compound; space group; case; observed; functional; remark; result
Mo5Al3; #140; -; -; PET-OMat-S (machine-learned potential); -; "second-order elastic constant C44 70.94 GPa; VRH Poisson's ratio 0.286; longitudinal acoustic velocity (polycrystalline average) 6.392 km/s; aggregate shear-wave velocity VS 3.499 km/s; ΘD (elastic) 466.7 K"
wurtzite gallium nitride; #186; -1% axial strain in the [0001] direction; unstrained GaN (2H, P63mc): band gap 3.4 eV; HSE06@PBE; -; calculated direct band gap 3.253 eV
α′-Ag3In; Pm-3m; -; -; WC; doubtful; average vF 12.28 10⁵ m/s
MoHfS4; Cmmm; -; -; r2SCAN meta-GGA; -; "ρ_calc 5.399 g/cm3; mean nearest-neighbour distance 2.429 Å; lattice constant a 8.423 Å; lattice constant b 8.491 Å; unit cell dimension c 3.463 Å; mean Hf-site bond distance (CN = 6) 2.505 Å"
WTiS4; #74; at p = 20 GPa; -; r²SCAN+SOC; doubtful: the average over energy may be far from the value at the Fermi level itself, and can even change the other way; average DOS within approximately ±0.4 eV of the Fermi level 0.410 states/eV per atom
CrMn3Ge4; #146; -3.6% axial strain in the [0001] direction; -; DFT (PBEsol); -; magnetic moment 0.8 μB per atom
SrSiSb; R3; -; -; DFT (PBEsol); -; calculated band gap Eg 0.0 eV
LiFeF4; I41/amd; at 5 GPa; -; DFT (PBE); "not the ground state; doubtful"; direction-averaged hole mass mh (harmonic mean) 2.412 m_e
sodium tetrafluoroantimonate; #166; -; -; PET-MAD-S 1.6+D3(BJ) (machine-learned potential); -; "second-order elastic constant C44 31.23 GPa; VRH Poisson's ratio 0.284; longitudinal acoustic velocity (polycrystalline average) 4.754 km/s; aggregate shear-wave velocity VS 2.611 km/s; ΘD (elastic) 360.2 K"
antifluorite lithium telluride; #225; -; -; r2SCAN meta-GGA; -; electron band mass 0.35 m_e
LiAg; P3m1; -; LiAg (CsCl type, Pm-3m): density 5.99 g/cm³; DFT (PBE); -; "lattice constant a 2.932 Å; unit cell dimension c 9.446 Å; ρ_calc 5.424 g/cm3; mean nearest-neighbour distance 2.772 Å; shortest Ag–neighbor distance in the first coordination shell 2.771 Å; longest Ag bond length in the first coordination shell 2.993 Å"
Cs2PdC2; P-3m1; -; -; GW (G0W0@PBE); -; calculated band gap Eg 2.3 eV
ScInO3; R32; +2% biaxial strain in the (0001) plane; -; r2SCAN meta-GGA; -; calculated direct band gap 3.362 eV
γ′-Fe3NiN; -; -; saturation moment per atom 1.43 μB (powder); DFT (PBE); -; magnetic moment 1.5 μB per atom
AgSbF2Br2; #99; (001) biaxial strain, ε = +0.5%; -; PBE+D3(BJ); -; "lattice constant a 3.896 Å; unit cell dimension c 8.403 Å; ρ_calc 5.563 g/cm3; mean nearest-neighbour distance 2.484 Å; shortest Sb–neighbor distance in the first coordination shell 2.171 Å; longest Sb bond length in the first coordination shell 2.171 Å"
NbWAsP3; #8; +2.4% biaxial strain in (001), no Poisson relaxation; -; r2SCAN meta-GGA; -; average DOS within approximately ±0.2 eV of the Fermi level 0.427 states/eV per atom
FeCo9; P-6m2; -; -; DFT (PBE); -; V/N 11 A^3/atom
NbW2C2N; #156; -; -; DFT-LDA; -; average DOS within approximately ±0.2 eV of the Fermi level 0.216 states/eV per atom
cubic KTO; -; -4.5% axial strain in the [111] direction; unstrained KTaO3 (Pm-3m): highest zone-centre phonon 543 cm⁻¹ (powder, 300 K, infrared reflectivity); DFT (PBE); without LO-TO splitting; highest optical phonon frequency at Γ 546 cm⁻¹
Fe3Pt2Pd3Ni4; #10; -; -; PW91; -; magnetic moment 1.1 μB per atom
Ti2IrPtSi4; Pm; -; -; vdW-DF-C09; -; average DOS within approximately ±0.2 eV of the Fermi level 0.443 states/eV per atom
Ni3ISn2N; #160; -1.5% axial strain in the [1-100] direction; -; DFT (PBEsol); -; "average DOS within approximately ±0.2 eV of the Fermi level 0.467 states/eV per atom; total energy per atom referenced to zero strain 0.596 meV atom⁻¹; uniaxial stress (+ tensile, − compressive) -0.747 GPa"
Ca2CuFeO4; P4/mmm; +2.4% biaxial strain in the (001) plane; -; DFT (PBEsol); -; "lattice constant a 3.912 Å; unit cell dimension c 6.295 Å; ρ_calc 4.543 g/cm3; mean nearest-neighbour distance 2.084 Å; shortest Ca–neighbor distance in the first coordination shell 2.470 Å; longest Ca bond length in the first coordination shell 2.553 Å"
K2HfMoS6; #123; at p = 6 GPa; -; DFT (PBE); -; calculated band gap Eg 0.0 eV